Crystal	Space group	Method	Result	expt.
MnCl2	I-42d	PBE+U	density 2.05 g/cm³	MnCl2 (scacchite, R-3m): density = 3 g/cm³ (X-ray cell)
Na2MnFeP2	P-4m2	DFT (r2SCAN)	density 3.41 g/cm³; cohesive energy 3.36 eV/atom	-
tetragonal Cs₂CaPdCl₆	I4/mmm	DFT-PBE	volume 32 Å³ per atom	-
orthorhombic KB₂F₇	P2₁2₁2₁	DFT (r2SCAN)	density 2.37 g/cm³; energy above competing phases 9 meV/atom; cohesive energy 5.08 eV/atom	-
tetragonal Ba₂TcO₄	I4/mmm	hybrid DFT (HSE06)	magnetic moment 0.0 μB per atom	-
rhombohedral Mg₂FeOsO₆	R3	r2SCAN+U	volume 10 Å³ per atom	-
orthorhombic iron diiodide	Pnnm	DFT (r2SCAN)	magnetic moment 0.0 μB per atom	-
Tl2Nb2O7	Imma	hybrid DFT (HSE06)	computed least direct gap 0.84 eV; density 7.86 g/cm³	-
orthorhombic NpTiO₅	P222₁	r2SCAN+rVV10	volume 13 Å³ per atom	-
orthorhombic Rb₂SnAs₂	Ibam	DFT-PBE	density 3.84 g/cm³; energy above competing phases -16 meV/atom; cohesive energy 2.55 eV/atom	-
Cs2SiTe3	C2/m	DFT (r2SCAN)	magnetic moment 0.0 μB per atom	-
BeP2O6	C2	DFT (r2SCAN)	volume 17 Å³ per atom	BeP2O6 (P21/c): volume = 11.51 Å³/atom (diffraction)
monoclinic Pd₂S₃Br	C2/m	r2SCAN+rVV10	volume 21 Å³ per atom	-
orthorhombic sodium trichlorostannate	Imm2	r2SCAN+rVV10	volume 28 Å³ per atom	-
orthorhombic KCaBi	Pnma	DFT (r2SCAN)	magnetic moment 0.0 μB per atom	-
orthorhombic arsenic(V) chloride	Pmmn	r2SCAN+D4	magnetic moment 0.0 μB per atom	-
cubic GdMg₂Ag	Fm-3m	DFT (r2SCAN)	density 5.92 g/cm³; energy above competing phases 131 meV/atom; cohesive energy 2.64 eV/atom; states at Fermi level 0.39 per eV per atom	-
orthorhombic chromous orthosilicate	Fddd	r2SCAN+U	formation energy -2.4 eV per atom	-
ScZrAl2	P4/mmm	DFT (r2SCAN)	volume 19 Å³ per atom	-
Th2CN	I41/amd	DFT (r2SCAN)	magnetic moment 0.0 μB per atom	-
orthorhombic strontium tantalum oxynitride	P2₁2₁2₁	DD-r2SCANH with spin-orbit coupling	excess of the least direct gap over the band gap by DD-r2SCANH 0.00 eV	-
monoclinic Cs₃LuCl₆	P2₁/c	hybrid DFT (HSE06)	computed band gap 6.7 eV	-
rhombohedral NaCrN₂	R-3m	hybrid DFT (HSE06)	computed least direct gap 0.69 eV	-
hexagonal Ni₂SbTe₂	P6₃/mmc	DFT (r2SCAN)	volume 22 Å³ per atom	volume = 20.63 Å³/atom (diffraction)